Computed values

In experiments on ZrSe2 (P-3m1), the ionisation energy is 6.12 eV (single crystal, (001) face, photoemission). According to N12-SX, a two-dimensional crystal of ZrSe2 (R-3m) (3 ML) has a valence band maximum below the vacuum level of 6.01 eV.

According to HSEsol, I substituting for Br in a sheet of YFBr2 (1 in 18) has a valence band maximum below the vacuum level of 7.84 eV.